Calculated properties

crystal  symmetry  system  functional  remark  result  measured
CaCl2-type CaBr2  Pnnm  -  PBEsol  -  volume 31.9 Å³ per atom  volume = 32.74 Å³/atom (diffraction)
ScInN2  P4/mmm  -  r²SCAN+D3(BJ)-ATM  -  volume 12.0 Å³ per atom  -
(001)-oriented CrF2 surface  P2_1/c  4.7 Å thick  PBEsol  -  mean distance to the nearest neighbour 1.959 Å; distance between the film's outermost nuclei 3.635 Å; shortest distance between two atoms 1.924 Å  -
(11-20)-oriented Sc4CdPb surface  P-6m2  10.0 Å thick  PBEsol  -  surface energy 1.16 J/m²  -
1T-HfS2  -  -  PBE+D3(BJ)  -  volume 21.6 Å³ per atom  -
RhF3  R-3c  O substituting for F, 4.17% O  vdW-DF-cx  -  net spin moment of the cell 1 μB; largest spin moment on one atom 0.431 μB  -
delta-WN  P-6m2  (11-20) surface, 8.5 Å film  LDA  -  mean distance to the nearest neighbour 2.100 Å; distance between the film's outermost nuclei 6.909 Å; shortest distance between two atoms 2.061 Å  -
(11-20)-oriented hcp Ir surface  P6_3/mmc  6.9 Å thick  PBE  -  mean distance to the nearest neighbour 2.618 Å; distance between the film's outermost nuclei 5.202 Å; shortest distance between two atoms 2.604 Å  -
YAlO3  R32  N atom occupying an O lattice site (NO) (next to 2 Al and 2 Y), 16.7% N-doped  r2SCAN  -  net spin moment of the cell 1 μB; largest spin moment on one atom 0.594 μB  -
(0001)-oriented β-Si3N4 surface  -  4.4 Å thick  PBE  doubtful: it includes the strain energy of another functional's geometry  surface energy 2.81 J/m²  Si3N4 (phase not stated): mean surface energy = 1.8 J/m² (clean powder surface)
rock-salt LuBi  Fm-3m  (001) surface, 9.2 Å film  PBEsol  -  surface energy 0.61 J/m²  -
6H-GeC  P63mc  neutral C-on-Ge antisite (site 1 of 3), 36-atom cell  HSE06@PBE  -  computed widest gap near the Fermi level 2.678 eV; computed gap between filled and empty levels 2.678 eV  -
(100)-oriented LaTeF surface  P4/nmm  4.3 Å thick  HSE06  -  computed band gap 2.91 eV  -
LiAlCo4Se8  F-43m  neutral Se vacancy (next to 1 Al and 3 Co), 28-atom cell, from the pure elements  MACE-MPA-0 (machine-learned potential)  -  defect formation energy 2.78 eV  -
H2Al2SO3  -  sheet  r²SCAN+D3(BJ)-ATM  doubtful  electron affinity 0.77 eV  -
Pb2TiVO6  P4/mmm  -  LDA  -  bulk modulus 213 GPa  -